Simulation summary

When polar orthorhombic (Pca21) ZrO2 with Y on 3.12% of the cation sites and V on 3.12% of the cation sites (stress-free, one quasi-random Zr30YVO64 cell) is calculated with DFT (r2SCAN) (remark: not checked against measurements), the lattice constant a is 5.312 Å, the lattice constant b is 5.074 Å and the lattice constant c is 5.102 Å. Experimentally, ZrH (P42/mmc) has a = 3.243, c = 4.948 Å (diffraction). When gamma-ZrH is calculated with DFT-PBEsol, the lattice constant a is 3.191 Å and the lattice constant c is 4.990 Å. We ran DFT-PBEsol on SrNi2Ge in P6_3/mmc and found that its lattice constant a is 4.0782 Å and its lattice constant c is 10.355 Å. We ran r2SCAN+rVV10 on a rutile cell of 8 TiO2 formula units with substitution of 1 Lu for Ti and 1 F for O (stress-free Imm2 phase, lowest-energy configuration sampled, parent rutile axes ordered a ≤ b) (remark: not checked against measurements) and found that its lattice constant a is 4.636 Å, its lattice constant b is 4.636 Å, its lattice constant c is 3.017 Å, its volume per formula unit is 32.41 Å³ and its largest deviation of a cell angle from 90° is 1.7 degrees. When h-BN-like Al0.67Sc0.33N with 8.33% B substitution on the cation sublattice, layers constrained to be planar (fully relaxed, single Al28Sc16B4N48 SQS) is calculated with r2SCAN+rVV10 (remark: not checked against measurements), the lattice constant a is 3.360 Å and the lattice constant c is 4.418 Å. We ran DFT (r2SCAN) on layered hexagonal (held flat) Al0.67Sc0.33N with Ge on 6.25% of the cation sites and compensating vacancies on 2.08% of the cation sites (stress-free, one quasi-random Al28Sc16Ge3N48 cell) (remark: not checked against measurements) and found that its lattice constant a is 3.441 Å and its lattice constant c is 4.304 Å. When HfRuP (P-62m) is measured, a = 6.414, c = 3.753 Å (powder X-ray diffraction). When hexagonal HfRuP is calculated with DFT-PBEsol (remark: the lattice has imaginary phonons at 295 K in one or more functionals), the lattice constant a is 6.369 Å and the lattice constant c is 3.7532 Å. We ran hybrid DFT (HSE06) on polar orthorhombic (Pca21) HfO2 with Si on 6.25% of the cation sites and uncompensated vacancies on 1.56% of the O sites (stress-free, one quasi-random Hf30Si2O63 cell) (remark: not checked against measurements) and found that its lattice constant a is 5.274 Å, its lattice constant b is 4.997 Å and its lattice constant c is 5.020 Å. In the lab, Li2AgAl (F-43m) shows a = 6.35 Å (diffraction). When Li2AgAl in F-43m is calculated with RPBE, the lattice constant a is 6.3873 Å. We ran DFT (r2SCAN) on layered hexagonal (held flat) GaN (clamped to the wurtzite phase's (0001) plane at -2% biaxial strain) (remark: not checked against measurements) and found that its lattice constant a is 3.120 Å and its lattice constant c is 5.403 Å. We ran DFT (r2SCAN) on LuRh3B2 in P6/mmm and found that its lattice constant a is 5.355 Å and its lattice constant c is 3.1071 Å. In the lab, LiIrGa2 (Fm-3m) shows a = 6.004 Å (diffraction). We ran DFT-PBEsol on LiIrGa2 in Fm-3m and found that its lattice constant a is 6.014 Å. We ran DFT (r2SCAN) on wurtzite Al0.67Sc0.33N with 2.08% Ca and 2.08% Hf on the cation sublattice (fully relaxed, single Al30Sc16HfCaN48 SQS) (remark: not checked against measurements) and found that its lattice constant a is 3.291 Å and its lattice constant c is 5.020 Å. We ran r2SCAN+rVV10 on polar o-Hf0.5Zr0.5O2 co-doped with cation-site V (6.25%) and anion-site N (3.12%) (fully relaxed, single Hf15Zr15V2O62N2 SQS) (remark: not checked against measurements) and found that its lattice constant a is 5.266 Å, its lattice constant b is 5.020 Å and its lattice constant c is 5.055 Å. When h-BN-like GaN with 33.3% Sc substitution on the cation sublattice, layers constrained to be planar (epitaxially strained to the (0001) plane of the wurtzite phase at -1% biaxial strain, single Ga32Sc16N48 SQS) is calculated with DFT-PBEsol (remark: not checked against measurements), the lattice constant a is 3.266 Å and the lattice constant c is 4.910 Å. We ran DFT (r2SCAN) on polar orthorhombic (Pca21) Hf0.5Zr0.5O2 with uncompensated vacancies on 6.25% of the O sites (stress-free, one quasi-random Hf16Zr16O60 cell) (remark: not checked against measurements) and found that its lattice constant a is 5.259 Å, its lattice constant b is 5.054 Å and its lattice constant c is 5.038 Å. We ran DFT (r2SCAN) on MgAl2 in I4_1/amd and found that its lattice constant a is 4.149 Å and its lattice constant c is 24.879 Å. When anatase TiO2 with 2 Sc for Ti and 1 Mo for Ti in 8 formula units (lowest arrangement found, stress-free, space group Cm, the ideal anatase cell's axes a ≤ b) is calculated with r2SCAN+rVV10 (remark: not checked against measurements), the lattice constant a is 3.814 Å, the lattice constant b is 3.821 Å, the lattice constant c is 9.813 Å, the volume per formula unit is 35.75 Å³ and the largest deviation of a cell angle from 90° is 0.1 degrees. Experiment gives CoAl (Pm-3m) a = 2.86 Å (CsCl type). When CoAl in Pm-3m is calculated with DFT-PBEsol, the lattice constant a is 2.824 Å. We ran DFT (LDA) on cubic zinc-blende ZnO with 25% of the cations substituted by Be (fully relaxed, single Zn36Be12O48 SQS) (remark: not checked against measurements) and found that its lattice constant a is 4.300 Å. We ran DFT-PBEsol on the planar-constrained layered hexagonal phase of AlN with yttrium occupying entire c-axis columns at a cation fraction of 25% (no external stress, supercell composition Al36Y12N48) (remark: not checked against measurements) and found that its lattice constant a is 3.443 Å and its lattice constant c is 4.524 Å. When Ge-alloyed anatase TiO2 with 4 Ge on the Ti sublattice per 8 formula units (single stress-free SQS cell, P2221, axes as in undistorted anatase, a ≤ b) is calculated with DFT (LDA) (remark: not checked against measurements), the lattice constant a is 3.696 Å, the lattice constant b is 3.696 Å, the lattice constant c is 9.403 Å and the volume per formula unit is 32.11 Å³. When layered hexagonal AlN co-doped with 16.7 cat% Mg and 8.33 cat% Ta, held flat (epitaxially strained to the (0001) plane of the wurtzite phase at 0% biaxial strain, single Al36Mg8Ta4N48 SQS) is calculated with DFT-PBEsol (remark: not checked against measurements), the lattice constant a is 3.189 Å and the lattice constant c is 4.426 Å. We ran hybrid DFT (HSE06) on the polar Pca2₁ phase of HfO2 with 3.12 cat.% Ni and compensating vacancies on 1.56% of O sites (fully relaxed, single Hf31NiO63 SQS) (remark: not checked against measurements) and found that its lattice constant a is 5.243 Å, its lattice constant b is 5.032 Å and its lattice constant c is 5.073 Å. We ran DFT-PBEsol on wurtzite AlN with 25% Be and 25% Si on the cation sublattice (fully relaxed, single Al24Be12Si12N48 SQS) (remark: not checked against measurements) and found that its lattice constant a is 3.005 Å and its lattice constant c is 4.833 Å. When wurtzite GaN with Zn on 8.33% of the cation sites and Ti on 8.33% of the cation sites (stress-free, one quasi-random Ga40Zn4Ti4N48 cell) is calculated with r2SCAN+rVV10 (remark: not checked against measurements), the lattice constant a is 3.196 Å and the lattice constant c is 5.174 Å. We ran DFT-PBEsol on cubic zinc-blende GaN with 6.25% of the cations substituted by B (fully relaxed, single Ga45B3N48 SQS) (remark: not checked against measurements) and found that its lattice constant a is 4.442 Å. We ran DFT (LDA) on wurtzite AlN with 12.5% Mg and 12.5% Sn on the cation sublattice (fully relaxed, single Al36Mg6Sn6N48 SQS) (remark: not checked against measurements) and found that its lattice constant a is 3.167 Å and its lattice constant c is 5.055 Å. When YNi4Si in Cmmm (with the a axis shorter than b) is calculated with DFT (r2SCAN), the lattice constant a is 5.0273 Å, the lattice constant b is 8.1213 Å and the lattice constant c is 3.9089 Å. When layered hexagonal (held flat) Al0.83Sc0.17N with Gd on 4.17% of the cation sites (stress-free, one quasi-random Al38Sc8Gd2N48 cell) is calculated with DFT-PBEsol (remark: not checked against measurements), the lattice constant a is 3.396 Å and the lattice constant c is 4.280 Å. When w-Zn0.67Mg0.33O with 2.08% Zr and 2.08% compensating vacancies on the cation sublattice (fully relaxed, single Zn30Mg16ZrO48 SQS) is calculated with DFT-PBEsol (remark: not checked against measurements), the lattice constant a is 3.270 Å and the lattice constant c is 5.110 Å. When polar o-ZrO2 co-doped with cation-site Ta (6.25%) and anion-site N (3.12%) (fully relaxed, single Zr30Ta2O62N2 SQS) is calculated with DFT (r2SCAN) (remark: not checked against measurements), the lattice constant a is 5.282 Å, the lattice constant b is 5.061 Å and the lattice constant c is 5.093 Å.